Computed values

Q: What does PET-MAD-S 1.6 (machine-learned potential) give for Ag5CuIn2 (Pmm2)?
A: The volume is 18 Å³/atom.

Q: What does DFT-PBE give for ordered Ti2PI0.5Br0.5 (P-6m2) (superlattice with 1/1 periodicity)?
A: The volume is 18 Å³/atom.

Q: What does MACE-MPA-0+D3(BJ) (machine-learned potential) give for Cd2Zn2Se2TeS (P3m1) (2 + 2 superlattice)?
A: The volume is 26 Å³/atom.

Task: estimate the DFT-PBEsol result for YIrMg (Imma).
Answer: volume 19 Å³/atom

Q: What does DFT-PBE give for intermetallic TiAlW4 (Cmme) (superlattice with 2/2 periodicity)?
A: The volume is 16 Å³/atom.

Task: estimate the DFT-PBE result for the cesium lanthanum hafnium oxide CsLaHf2O6 (Amm2).
Answer: volume 15 Å³/atom

Q: What does PET-OMAD-S (machine-learned potential) give for fcc aluminum?
A: The volume is 16 Å³/atom.
Experiment gives it a volume of 16.41 Å³/atom (diffraction).

Task: estimate the DFT-PBE result for the indium gallium antimonide In2GaSb3 (P3m1).
Answer: volume 34 Å³/atom

Task: estimate the MACE-MPA-0 (machine-learned potential) result for intermetallic WMoCo3Ni3 (P-6m2) (superlattice with 1/1 periodicity).
Answer: volume 12 Å³/atom

Task: estimate the PET-MAD-S 1.6 (machine-learned potential) result for InBSb2 (P-4m2).
Answer: volume 26 Å³/atom

Task: estimate the DFT-PBEsol result for CsSnClIBr (Pmmm) (2 + 2 superlattice).
Answer: volume 38 Å³/atom

Task: estimate the DFT-PBEsol result for 2H-copper scandium oxide.
Answer: volume 13 Å³/atom
As measured, it has a volume of 12.79 Å³/atom (300 K, diffraction).

Task: estimate the DFT-PBE result for CuCo2Ge2 (Pmma).
Answer: volume 13 Å³/atom

Task: estimate the DFT-PBE result for ordered Ba1.5Sr0.5Sb (Immm).
Answer: volume 43 Å³/atom

Task: estimate the DFT-r2SCAN result for ordered Si0.375Ge0.375Sn0.25 (Pm) (superlattice with 1/1 periodicity).
Answer: volume 25 Å³/atom

Task: estimate the PET-OMAD-S (machine-learned potential) result for TaAsP (P4/mmm) (1 + 1 superlattice).
Answer: volume 15 Å³/atom